DFT results

Within DFT-HSE06, the (110) surface plane of CoCuNi (No. 99) (3.5 Å slab) (remark: doubtful) is found to have an electron work function of 4.36 eV.

Within DFT-PBEsol, the (11-20) surface plane of AgAu<sub>2</sub>Nb (No. 160) (5.8 Å slab) is found to have an electron work function of 4.56 eV.

Within DFT-HSE06, the (110) surface plane of Cu<sub>4</sub>MnSc<sub>5</sub> (No. 123) (9.0 Å slab) is found to have an electron work function of 3.48 eV.

Within DFT-r2SCAN, the (110) surface plane of FeGaMnV (No. 216) (8.0 Å slab) (remark: doubtful) is found to have an electron work function of 4.50 eV.

Within DFT-HSE06, the (110) surface of Pt5Ni4Cu (P4/mmm) (7.6 Å film) is found to have an electron work function of 4.76 eV.

Within DFT-r2SCAN, the (110) surface plane of CoPt<sub>4</sub>Zn (No. 123) (3.9 Å slab) is found to have an electron work function of 5.29 eV.

Within DFT-r2SCAN, the (10-10) surface plane of NiPt<sub>5</sub> (No. 189) (12.2 Å slab) (remark: doubtful) is found to have an electron work function of 5.24 eV.

The (100) surface plane of BaGa<sub>3</sub>Ni (No. 107) (8.8 Å slab) was studied in DFT-r2SCAN, where its electron work function equals 3.37 eV.

The (11-20) surface plane of CoW (No. 166) (5.4 Å slab) was studied in DFT-r2SCAN, where its electron work function equals 4.23 eV.

The (100) surface plane of GaNbZr (No. 129) (3.8 Å slab) was studied in optB88-vdW, where its electron work function equals 4.03 eV.

The (110) surface plane of CsCl-type RuV (12.6 Å slab) was studied in r2SCAN+SOC, where its electron work function equals 4.64 eV.

Experiment gives Ta (Im-3m) a work function of 4.25 eV (value recommended in a review of measurements). The (311) surface plane of body-centered cubic Ta (3.5 Å slab) was studied in DFT-r2SCAN, where its electron work function equals 4.01 eV.